With r²SCAN, we obtain for NaLiSc2S4 (P3m1) (2 + 2 superlattice) a calculated band gap of 1.86 eV.

Calculations on LaCuAuGaGe (Imm2) (3 + 3 superlattice) with HSE yield a calculated band gap of 0.00 eV.

Calculations on CsCl-type InRh with DFT-LDA yield an energy of formation of -0.44 eV per atom.

Calculations on MgZnSbN3 (Cm) (2 + 2 superlattice) with GGA-PBEsol yield a mean electron mass of 0.11 electron masses.

Calculations on FeCu$_3$S$_4$ (P-43m, No. 215) with SevenNet-l3i5 (machine-learned potential) yield a Poisson's ratio (Hill average) of 0.348, a longitudinal speed of sound in a polycrystal of 3.471 km/s, a transverse speed of sound in a polycrystal of 1.676 km/s and an elastic Debye temperature of 209.5 K.

Calculations on LaCoGa2Bi (P4/mmm) with r²SCAN yield a density of 8.009 g/cm³, a mean distance to the nearest neighbour of 2.590 Å, a lattice constant a of 4.713 Å, a lattice constant c of 5.098 Å and a mean distance from Ga to its 2 nearest neighbours of 2.357 Å.

With PET-OMAD-S (machine-learned potential), we obtain for Nb5Ru (C2/m) an energy of formation of -0.13 eV per atom.

Calculations on Cu$_3$Ti (Pmmn, No. 59) with DFT-LDA yield a density of states within about 0.4 eV of the Fermi level of 0.595 states/eV per atom.

Calculations on CdGeP2 (R3m) with r²SCAN yield a density of states within about 0.4 eV of the Fermi level of 0.225 states/eV per atom.

With HSE, we obtain for Li2MnBr4 (Cmmm) a net moment of 0.71 μB per atom.

Calculations on BiRh$_2$SbS$_2$ (P2$_1$, No. 4) ((4,4) superlattice) with r²SCAN (remark: doubtful) yield a hole mass (harmonic mean over directions) of 0.419 m_e.

Calculations on Al$_4$PdNiMn$_2$ (Pmmm, No. 47) ((1,1) superlattice) with GGA-PBEsol yield a density of 6.213 g/cm³, a mean distance to the nearest neighbour of 2.548 Å, a lattice constant a of 2.810 Å, a lattice constant b of 5.624 Å, a lattice constant c of 6.476 Å and a mean distance from Pd to its 12 nearest neighbours of 2.663 Å.

Calculations on Ga$_4$InAlAu$_2$La$_2$ (Pmm2, No. 25) ((1,1) superlattice) with HSE yield a volume of 21.4 Å³ per atom.

With r²SCAN, we obtain for TaMoRhCu5 (Cm) (2 + 2 superlattice) a density of states within about 0.4 eV of the Fermi level of 0.736 states/eV per atom.

With HSE, we obtain for La2VWN4 (Pmma) (2 + 2 superlattice) a calculated band gap of 0.00 eV.

With GGA-PBEsol, we obtain for GeSc2S2Te2 (Imm2) a calculated band gap of 0.00 eV.

Calculations on SrGeO3 (Pm-3m) with GGA-PBEsol yield a volume of 11.0 Å³ per atom. As measured, SrGeO3 (C2/c) has a volume of 15.91 Å³/atom (293 K, diffraction).

With GGA-PBEsol, we obtain for LiSeAsS (Pm, No. 6) (remark: doubtful) a reflectance at 589 nm of 45.08 % and an extinction coefficient at 589 nm of 2.415.

With PBEsol+DMFT, we obtain for HfTi$_2$CrC$_2$N$_2$ (Cm, No. 8) ((4,4) superlattice) a largest lasting moment of a d shell in the paramagnet of 1.846 μB and a largest instantaneous moment of a d shell of 2.490 μB.

Calculations on GaInY$_2$C$_2$O$_2$ (P3m1, No. 156) ((1,1) superlattice) with DFT-LDA yield a calculated band gap of 1.34 eV.

Calculations on a nanosheet of MgCaSbI (bilayer, 180° twist, I on top of Ca) with r2SCAN+D3(BJ) yield an ionization potential of 5.42 eV.

Calculations on Sn$_2$SeS (Pm, No. 6) ((3,3) superlattice) with rev-vdW-DF2 yield a mean electron mass of 0.30 electron masses.

With HSEsol, we obtain for Bi$_2$HgZnSr$_2$Na$_2$ (P-4m2, No. 115) ((3,3) superlattice) a calculated band gap of 0.48 eV.

With r²SCAN, we obtain for Zr$_3$Hf$_3$N$_2$ (R32, No. 155) ((1,1) superlattice) an energy of formation of -1.07 eV per atom.